Fe2P2O7·2H2O (P21/c): theory against experiment

Volume
- lab: 9.85 Å³/atom (297 K, diffraction)
- calculated, r2SCAN+U: 9.9 Å³/atom